In the lab, Ti2Cu3 (P4/nmm) shows a volume of 13.67 Å³/atom (diffraction). We ran r²SCAN+D3(BJ) on Ti2Cu3 (space group P4/nmm) and found that its V/N is 13.2 Å^3/atom.

Experimentally, unstrained YbAsO4 (I41/amd) has a volume of 12.64 Å³/atom (293 K, diffraction). We ran MACE-MPA-0 (machine-learned potential) on zircon-type YbAsO₄ (+3% uniaxial strain along [001]) and found that its V/N is 14.3 Å^3/atom.

We ran SevenNet-l3i5 (machine-learned potential) on LuCu₆Se₈ (space group Fm-3m, cubic) and found that its V/N is 26.5 Å^3/atom.

Measurements on C14H14Cl2N2O4Pt (C2/c) at ambient pressure find a volume of 10.99 Å³/atom (150 K, diffraction). We ran PET-OMat-S+D3(BJ) (machine-learned potential) on C₁₄H₁₄Cl₂N₂O₄Pt (space group C2/c, monoclinic) (at 1.5 GPa) and found that its V/N is 9.9 Å^3/atom.

When CaPdPb₄ (space group Cmcm, orthorhombic) is calculated with PET-OMat-S (machine-learned potential), the V/N is 28.6 Å^3/atom.

When Sr₂PdPt₅Al₄ (space group Cmmm, orthorhombic) is calculated with HSEsol, the V/N is 17.8 Å^3/atom.

In experiments on Sb2Se3 (Pnma) at ambient pressure, the volume is 26.92 Å³/atom (diffraction). When Sb2Se3 (space group R-3m) (at 2 GPa) is calculated with DFT (PBEsol), the V/N is 23.8 Å^3/atom.

We ran SevenNet-0+D3(BJ) (machine-learned potential) on HoSCl (space group Pmmn, orthorhombic) (+0.75% uniaxial strain along [001]) and found that its V/N is 25.6 Å^3/atom.

We ran DFT (PBEsol) on BaAu₂Bi₂ (space group P2₁/m, monoclinic) and found that its V/N is 27.9 Å^3/atom.

We ran BEEF-vdW on Mn₆NiBi₂ (space group P-62m, hexagonal) (remark: not the ground state) and found that its V/N is 18.6 Å^3/atom.

In experiments on unstrained CsMnCl3 (R3m), the volume is 28.11 Å³/atom (diffraction). We ran DFT (PBEsol) on CsMnCl₃ (space group Pm-3m, cubic) (-1.5% biaxial strain in the (001) plane) and found that its V/N is 24.6 Å^3/atom.

When Lu₃AlO₆ (space group Cmc2₁, orthorhombic) (+3.6% biaxial strain in the (100) plane) is calculated with r2SCAN meta-GGA, the V/N is 13.0 Å^3/atom.

We ran r2SCAN meta-GGA on CdSnAsSb (space group Cc, monoclinic) (+1% uniaxial strain along [001]) and found that its V/N is 31.7 Å^3/atom.

When Rh₈Ge (space group I4/mmm, tetragonal) is calculated with HSE06 hybrid DFT, the V/N is 13.6 Å^3/atom.

We ran r2SCAN meta-GGA on Fr₃CuAg₂P₂ (space group C2/m, monoclinic) and found that its V/N is 32.4 Å^3/atom.

We ran rev-vdW-DF2 on TiSn3S8 (space group P3m1) (-2% uniaxial strain along [1-100]) and found that its V/N is 22.1 Å^3/atom.

We ran MACE-MPA-0 (machine-learned potential) on Ti₃GaN₂ (space group P6₃/mmc, hexagonal) (at 5 GPa) and found that its V/N is 11.6 Å^3/atom.

When Rb₂LiNiF₆ (space group Fm-3m, cubic) is calculated with SevenNet-0 (machine-learned potential), the V/N is 14.4 Å^3/atom.

We ran PET-OMat-S (machine-learned potential) on Hf₄ZnIn₃ (space group I4/mmm, tetragonal) and found that its V/N is 20.8 Å^3/atom.

We ran GFN1-xTB (tight binding) on spinel ZnTi₂O₄ (+1% biaxial strain in the (111) plane) and found that its V/N is 10.2 Å^3/atom.

In the lab, ZnWO4 (P2/c) at ambient pressure shows a volume of 11.03 Å³/atom (diffraction). When monoclinic ZnWO₄ (at 20 GPa) is calculated with r2SCAN meta-GGA, the V/N is 10.0 Å^3/atom.

We ran r²SCAN+rVV10 on SnPb₄Se₄Te (space group R3m, rhombohedral) and found that its V/N is 29.6 Å^3/atom.

We ran r2SCAN meta-GGA on SnPbGe₂ (space group Cc, monoclinic) and found that its V/N is 30.2 Å^3/atom.

We ran DFT-LDA on Na₂TlNbO₄ (space group I-42m, tetragonal) (-1% biaxial strain in the (110) plane) and found that its V/N is 15.4 Å^3/atom.